Computed values

At the rev-vdW-DF2 level, KSn2SbF2 (P-6m2) (at 2 GPa) shows a density of states N(E) averaged over approximately EF ± 0.2 eV of 0.130 states/eV per atom.

According to LDA (VWN), zirconium titanium nitride (ZrTiN2) (P-6m2, hexagonal) has a density of states N(E) averaged over approximately EF ± 0.2 eV of 0.272 states/eV per atom and a mean Fermi velocity ⟨vF⟩ of 4.251 10⁵ m/s.

At the r2SCAN level, hcp Ru (P63/mmc) (+1.5% biaxial strain in the (10-10) plane, other dimensions held) shows a density of states N(E) averaged over approximately EF ± 0.2 eV of 0.827 states/eV per atom, a mean Fermi velocity ⟨vF⟩ of 6.422 10⁵ m/s, an energy difference ΔE with respect to the unstrained lattice of 14.84 meV per atom and an avg. in-plane stress (+ = tension) of 11.52 GPa.

At the LAK level, GeSiCSn (Pmm2, orthorhombic) shows a density of states N(E) averaged over approximately EF ± 0.2 eV of 0.234 states/eV per atom and a mean Fermi velocity ⟨vF⟩ of 8.901 10⁵ m/s.

According to PBE, intermetallic YHfNbAl (Pmm2, orthorhombic) has a density of states N(E) averaged over approximately EF ± 0.2 eV of 1.225 states/eV per atom and a mean Fermi velocity ⟨vF⟩ of 2.706 10⁵ m/s.

At the r2SCAN level, intermetallic LaAl2 (Fd-3m, cubic) (constrained to the CaAl2 lattice) shows a density of states N(E) averaged over approximately EF ± 0.2 eV of 0.548 states/eV per atom.

Experimentally, MnSi (P213) has an ordered moment of 0.4 μB (cubic B20, for Mn, 0 K). At the LDA level, FeSi-type MnSi shows a density of states N(E) averaged over approximately EF ± 0.2 eV of 0.682 states/eV per atom, a spin polarisation of the electronic states near the Fermi level of -40.25 % and a maximum spin magnetic moment on a single atom of 1.101 μB.

At the PBE level, BaPd2PGe (P4mm) shows a density of states N(E) averaged over approximately EF ± 0.2 eV of 0.417 states/eV per atom.

At the PBE level, W6Mo (R-3) (+3% biaxial strain in the (0001) plane) (remark: doubtful) shows a density of states N(E) averaged over approximately EF ± 0.2 eV of 0.459 states/eV per atom.

According to LDA, intermetallic RhCo (P-6m2, hexagonal) has a density of states N(E) averaged over approximately EF ± 0.2 eV of 1.519 states/eV per atom, a mean Fermi velocity ⟨vF⟩ of 2.931 10⁵ m/s, a spin polarisation of the electronic states near the Fermi level of 17.37 %, a maximum spin magnetic moment on a single atom of 1.555 μB and an E − E(CuPt-type) of -15.32 meV per atom.

According to PBE, CaCdSn2 (P4/mmm) has a density of states N(E) averaged over approximately EF ± 0.2 eV of 0.410 states/eV per atom.

At the WC level, Ca2LaCP (P4mm, tetragonal) shows a density of states N(E) averaged over approximately EF ± 0.2 eV of 0.090 states/eV per atom.

At the r2SCAN level, auricupride (AuCu3) (external pressure of 16 GPa) shows a density of states N(E) averaged over approximately EF ± 0.2 eV of 0.226 states/eV per atom and a mean Fermi velocity ⟨vF⟩ of 9.438 10⁵ m/s.

At the r2SCAN level, hafnium titanium silicide (HfTi3Si4) (Pm, monoclinic) (+3% [010] uniaxial strain) shows a density of states N(E) averaged over approximately EF ± 0.2 eV of 0.269 states/eV per atom.

At the SCAN level, intermetallic TaNiGa2 (I4/mmm, tetragonal) (constrained to the TaNiAl2 lattice) shows a density of states N(E) averaged over approximately EF ± 0.2 eV of 0.997 states/eV per atom, a mean Fermi velocity ⟨vF⟩ of 2.386 10⁵ m/s, a spin polarisation of the electronic states near the Fermi level of -9.70 % and a maximum spin magnetic moment on a single atom of 0.403 μB.

When Ba2CoMoO6 (Fm-3m) at ambient pressure is measured, the ordered moment is 2 μB (for Co, 4 K, neutron diffraction). At the PBEsol+U level, barium cobalt molybdenum oxide (Ba2CoMoO6) (Fm-3m, cubic) (external pressure of 10 GPa) shows a density of states N(E) averaged over approximately EF ± 0.2 eV of 0.419 states/eV per atom, a spin polarisation of the electronic states near the Fermi level of -100 % and a maximum spin magnetic moment on a single atom of 2.729 μB.

According to r2SCAN, Nb (Im-3m) has a density of states N(E) averaged over approximately EF ± 0.2 eV of 1.442 states/eV per atom and a mean Fermi velocity ⟨vF⟩ of 5.876 10⁵ m/s.

At the vdW-DF-C09 level, barium calcium palladium antimonide (BaCaPd4Sb4) (I4/mmm, tetragonal) (constrained to the BaCaPd4As4 lattice) shows a density of states N(E) averaged over approximately EF ± 0.2 eV of 0.288 states/eV per atom.

As measured, FeCO3 (calcite type, R-3c) at ambient pressure has an ordered moment of 5 μB (for Fe, neutron diffraction). According to PBE, FeCO3 (R-3c, rhombohedral) (external pressure of 5 GPa) has a density of states N(E) averaged over approximately EF ± 0.2 eV of 0.813 states/eV per atom, a spin polarisation of the electronic states near the Fermi level of -100 % and a maximum spin magnetic moment on a single atom of 3.495 μB.

At the r2SCAN level, Zr2InC MAX phase (P63/mmc, hexagonal) (remark: doubtful: the average over energy may be far from the value at the Fermi level itself, and can even change the other way) shows a density of states N(E) averaged over approximately EF ± 0.2 eV of 0.264 states/eV per atom.

According to AM05, zirconium titanium nitride (ZrTi4N5) (R-3m, rhombohedral) has a density of states N(E) averaged over approximately EF ± 0.2 eV of 0.407 states/eV per atom.

According to PBE, AlB2-type VB2 (P6/mmm) (-3% biaxial strain in the (0001) plane) has a density of states N(E) averaged over approximately EF ± 0.2 eV of 0.441 states/eV per atom, a mean Fermi velocity ⟨vF⟩ of 4.750 10⁵ m/s, an energy difference ΔE with respect to the unstrained lattice of 34.52 meV per atom and an avg. in-plane stress (+ = tension) of -24.34 GPa.

According to PBEsol, Pt2Pd2GeSi3 (Pm, monoclinic) (shear strain of +3% between the [100] and [010] directions) has a density of states N(E) averaged over approximately EF ± 0.2 eV of 0.248 states/eV per atom, an energy difference ΔE with respect to the unstrained lattice of 3.252 meV per atom and a σ_shear of 2.322 GPa.

At the r2SCAN level, HfTiSi2 (Pmc21) (+1.5% biaxial strain in the (001) plane) shows a density of states N(E) averaged over approximately EF ± 0.2 eV of 0.254 states/eV per atom.